crystal & space group & case & method & remark & result & experiment \\
\hline
AgOSSb & P3m1 & - & PBEsol & - & computed electronic band gap 0.67 eV & - \\
WMoSe$_{4}$ (tungsten molybdenum selenide) & P$\bar{6}$m2 & - & GFN1-xTB (tight binding) & - & softest optical mode frequency at q = 0 (negative if unstable) 20.21 1/cm & - \\
Zn4Hg2SeSTe4 & C2 & on the lattice of Cd4Hg2SeSTe4 & PBEsol & doubtful: the gap is so narrow that the bands may be crossed or inverted & computed minimum direct energy gap 0.061 eV & - \\
PbSnP$_{2}$ (lead tin phosphide) & P$\bar{6}$m2 & - & rSCAN & - & mean Fermi velocity ⟨v$_{F}$⟩ 7.410 10⁵ m/s & - \\
cubic perovskite NbO$_{3}$Sr & Pm$\bar{3}$m & - & BLYP & - & computed electronic band gap 0.00 eV & - \\
K$_{4}$SnS$_{4}$ (potassium tin sulfide) & P$\bar{4}$3m & - & PBE & - & electron effective mass m* 0.42 m₀ & - \\
GaAlO$_{3}$ (gallium aluminum oxide) & R3c & (0001) in-plane biaxial strain of +1.2% & PBEsol & - & volume per atom 9.3 Å³ per atom & - \\
Pb$_{3}$HfTi$_{2}$O$_{9}$ (lead hafnium titanium oxide) & P4mm & - & PBEsol & doubtful: it relaxed to a cell whose proportions differ from the given one's by over 8% & electron effective mass m* 0.79 m₀ & - \\
PbCdSnTe$_{4}$ (lead cadmium tin telluride) & R3m & - & rev-vdW-DF2 & - & lattice parameter along the a axis 4.424 Å; lattice parameter c 38.96 Å; crystallographic density D$_{x}$ 7.157 g/cm^3; average nearest-neighbor distance 3.063 Å; minimum distance from Pb to its nearest neighbors 3.205 Å; longest Pb–X distance (X = first-shell neighbor) 3.230 Å & - \\
monoclinic CoSb$_{2}$ & P2$_{1}$/c & - & PBE & - & minimum distance from Co to any other atom 2.514 Å & - \\
TaGe & F-43m & - & LDA & - & volume per atom 23.4 Å³ per atom & - \\
Cu-Zn compound CuZn$_{4}$ & C2/m & [100] axis strained uniaxially by +2% & PBE & - & D(E) averaged from about 0.2 eV below to about 0.2 eV above E$_{F}$ 0.185 states/eV per atom; uniaxial tensile stress (negative in compression) 2.606 GPa & - \\
MgZn$_{5}$O$_{6}$ (magnesium zinc oxide) & P3m1 & under uniaxial strain of +2% in the [1$\bar{1}$00] direction, other dimensions fixed & rigid-ion Morse (force field) & - & energy difference ΔE with respect to the unstrained lattice 2.941 meV per atom; uniaxial tensile stress (negative in compression) 3.994 GPa & - \\
antifluorite Mg$_{2}$Pb & - & - & AM05 & - & longitudinal wave velocity of the polycrystalline aggregate 3.473 km/s; shear sound speed (polycrystalline) 1.954 km/s; elastic Debye temperature θ$_{D}$ 215.5 K & Debye temperature = 275 K (from elastic constants, from measured elastic constants) \\
HfSnGe2O8 & I-4m2 & - & LDA & doubtful: it includes the strain energy of another functional's geometry & E$_{form}$ -2.34 eV/atom & - \\
TlGaS$_{2}$ (thallium gallium sulfide) & P$\bar{6}$m2 & - & r2SCAN+rVV10 & - & electron effective mass m* 0.15 m₀ & - \\
HfZr3Se8 & P-43m & - & HSE06@PBE & - & computed electronic band gap 1.53 eV & - \\
MgZnAl$_{4}$O$_{8}$ (magnesium zinc aluminum oxide) & F$\bar{4}$3m & - & PBE+D3 & - & electron effective mass m* 0.35 m₀ & - \\
C$_{8}$Si$_{7}$Sn & Pm & - & HSE06@PBE & - & computed electronic band gap 2.43 eV & - \\
CSi & R$\bar{3}$m & [11$\bar{2}$0] axis strained uniaxially by +0.8% & SevenNet-l3i5 (machine-learned potential) & without LO-TO splitting & highest Γ-point phonon frequency 861 1/cm & unstrained CSi (3-layer polytype, F-43m): highest zone-centre phonon = 795 cm⁻¹ (Raman) \\
HfWN2 & P-6m2 & - & optB88-vdW & - & D(E) averaged from about 0.2 eV below to about 0.2 eV above E$_{F}$ 0.272 states/eV per atom; mean Fermi velocity ⟨v$_{F}$⟩ 2.617 10⁵ m/s & - \\
Al$_{10}$AsP$_{8}$Sb & Pm & - & HSE03 & doubtful: the step to a band edge, which was taken from another method's bands, may not hold here & computed electronic band gap 0.93 eV & - \\
Ti2TaC2Si & P63mc & +2.25% biaxial strain in the (0001) plane, other dimensions held & PBE & - & D(E) averaged from about 0.4 eV below to about 0.4 eV above E$_{F}$ 0.355 states/eV per atom; ⟨σ$_{∥}$⟩ (tension positive) 9.038 GPa & - \\
MgZnCu & Imma & +1.2% uniaxial strain along [100] & PBE & - & volume per atom 15.5 Å³ per atom & - \\
AlCuO$_{12}$Sb$_{4}$ & P2/m & - & PBEsol & - & largest on-site spin moment 0.136 μB & - \\
B$_{2}$NP & R3m & (0001) in-plane biaxial strain of -1.5% & MS2 & - & computed minimum direct energy gap 1.841 eV & - \\
YIn$_{2}$GaN$_{4}$ (yttrium indium gallium nitride) & I4/mmm & with the lattice vectors of YSc$_{2}$GaN$_{4}$ & HSE06 & - & computed minimum direct energy gap 1.769 eV & - \\
Ho$_{3}$Fe$_{4}$Ge$_{4}$ (holmium iron germanide) & Immm & - & PBE & - & E$_{form}$ -0.50 eV/atom & - \\
Pt-Ga compound PtGa$_{2}$ & P4/mmm & - & LDA & - & computed electronic band gap 0.00 eV & PtGa2 (CaF2 type, Fm-3m): band gap = 0 eV (a metal, no gap) \\
Cs$_{2}$LiIrC$_{6}$N$_{6}$ & #225 & (001) plane strained biaxially by +3.6% & PBEsol & doubtful & reciprocal of the direction-averaged inverse hole effective mass 2.280 m₀ & - \\
CdSeSn$_{4}$Te$_{4}$ & I4mm & - & PBEsol & doubtful: it includes the strain energy of another functional's geometry & E$_{form}$ -0.29 eV/atom & - \\
ZnCo$_{2}$S$_{4}$ (zinc cobalt sulfide) & Fd$\bar{3}$m & (110) in-plane biaxial strain of +2.4% & PBEsol & - & reciprocal of the direction-averaged inverse hole effective mass 1.874 m₀; energy difference ΔE with respect to the unstrained lattice 11.32 meV per atom; ⟨σ$_{∥}$⟩ (tension positive) 4.983 GPa & - \\